Computed values

Formula, Symmetry, System, measured, Method, Remark, Result
CdSb2, I4122, +1.5% biaxial strain in the (110) plane, -, MACE-MPA-0 (machine-learned potential), -, "energy relative to the unstrained cell 2.702 meV/atom; mean in-plane stress, positive in tension 0.828 GPa"
CdZnSe2, P-4m2, +2% biaxial strain in the (001) plane, -, DFT (LDA), -, "energy relative to the unstrained cell 3.679 meV/atom; mean in-plane stress, positive in tension 1.196 GPa"
BeCd3S2Te2, "R3m, no. 160", -, -, DFT-PBEsol, -, lowest optical phonon at the zone centre (negative if imaginary) 24.53 cm⁻¹
MgZn2Se2Te, Cm, -, -, DFT-r2SCAN, -, lattice constant a 13.83 Å; lattice constant b 4.188 Å; lattice constant c 5.924 Å; density 4.710 g/cm³; mean distance to the nearest neighbour 2.507 Å; β of the conventional cell 115.1 °
Zn2Co3Ta, "P4/mmm, no. 123", -, -, DFT-PBEsol, without LO-TO splitting, highest zone-center phonon frequency 262 cm⁻¹
RuTaLiGe, "F-43m, no. 216", keeping the LiTaRuSn lattice, -, PBEsol+DMFT, -, largest lasting moment of a d shell in the paramagnet 0.064 μB; largest instantaneous moment of a d shell 1.489 μB
TiS2, "P42/mnm, no. 136", 2 GPa, TiS2 (C2/m) at ambient pressure: volume = 39.12 Å³/atom (diffraction), DFT-r2SCAN, -, volume 19 Å³ per atom
Zn2HfO4, Cmmm, -, -, DFT-HSE06, -, formation energy -2.3 eV per atom
MoRuAg, I4mm, -, -, DFT-HSE06, -, elastic constant C13 121.7 GPa; elastic constant C33 217.6 GPa; elastic constant C44 84.68 GPa; Poisson's ratio (Hill average) 0.289; longitudinal speed of sound in a polycrystal 5.041 km/s; transverse speed of sound in a polycrystal 2.744 km/s
Al2AuAgLa8, "I4/mmm, no. 139", -, -, DFT-PBEsol, -, bulk modulus 38 GPa
Y5SbP4, "Immm, no. 71", -, -, HSE12s, -, calculated band gap 0.0 eV
Cd2La4SrBaO10, "I422, no. 97", -, -, DFT-r2SCAN, doubtful, mean electron effective mass 1.00 electron masses
GaAgSTe, "Cc, no. 9", -, -, BEEF-vdW, -, hole mass (harmonic mean over directions) 0.194 m_e
CoIrCeO6, "P312, no. 149", -, -, MACE-MPA-0 (machine-learned potential), -, shear modulus (Hill average) 43.09 GPa; Young's modulus (Hill average) 117.7 GPa; elastic constant C11 230.5 GPa; elastic constant C12 123.3 GPa; elastic constant C13 117.7 GPa; elastic constant C33 164.8 GPa
HfAgZn, P-6m2, -, -, DFT-HSE06, -, lowest optical phonon at the zone centre (negative if imaginary) 80.03 cm⁻¹
ZnMgSSe, "P63mc, no. 186", 4 GPa, -, DFT-r2SCAN, -, volume 21 Å³ per atom
Li2Ge, "Cmcm, no. 63", -, -, OFR2, -, density of states within about 0.2 eV of the Fermi level 0.213 states/eV per atom
PdLuSi, "P63/mmc, no. 194", -, -, PET-MAD-S 1.6 (machine-learned potential), without LO-TO splitting, highest zone-center phonon frequency 315 cm⁻¹
Pt3PdNi2Sb6, "R-3, no. 148", -, -, MACE-MPA-0 (machine-learned potential), -, formation energy -0.4 eV per atom
SnPtS2Se2, C2/m, -1.6% uniaxial strain along [001], -, PET-MAD-S 1.6+D3(BJ) (machine-learned potential), without LO-TO splitting, highest zone-center phonon frequency 326 cm⁻¹
PdPtHf4, "P4/mmm, no. 123", -1.2% axial strain in the [001] direction, -, PET-OMAD-S (machine-learned potential), -, lowest optical phonon at the zone centre (negative if imaginary) 61.94 cm⁻¹
SnSi2CGe2, "Imm2, no. 44", -, -, DFT-r2SCAN, -, formation energy 0.4 eV per atom
VIr, Pm-3m, -, -, WC, -, density of states within about 0.2 eV of the Fermi level 1.567 states/eV per atom; mean Fermi velocity 3.051 10⁵ m/s; spin polarisation near the Fermi level 32.23 %; largest spin moment on one atom 1.050 μB
Ga5InBSb7, "R3m, no. 160", -, -, DFT (LDA), -, formation energy 0.0 eV per atom
HgZn3SeTe3, Pmm2, +2.25% shear strain between [100] and [010], -, DFT-PBEsol, without LO-TO splitting, highest zone-center phonon frequency 196 cm⁻¹
V4AuC2P, P-6m2, -, -, PET-OMat-S (machine-learned potential), -, volume 12 Å³ per atom
Mo5Nb, "Cmmm, no. 65", -, -, DFT (LDA), -, density of states within about 0.2 eV of the Fermi level 0.542 states/eV per atom
monteponite (CdO), -, (001)-plane biaxial strain: +1.6%, unstrained CdO (Fm-3m): volume = 12.94 Å³/atom (diffraction), rev-vdW-DF2, -, volume 13 Å³ per atom
Mg2SrBa2P4, "C2/m, no. 12", -, -, DFT-PBEsol, -, bulk modulus 48 GPa
BiAl2SbTe4, "P2/m, no. 10", 1 GPa, -, TM, -, density of states within about 0.2 eV of the Fermi level 0.436 states/eV per atom
SnIr3V2, "P4/mmm, no. 123", -, -, DFT-HSE06, -, density of states within about 0.2 eV of the Fermi level 0.607 states/eV per atom
ilmenite-type PbCaO3, -, -, -, DFT-PBEsol, -, mean electron effective mass 0.35 electron masses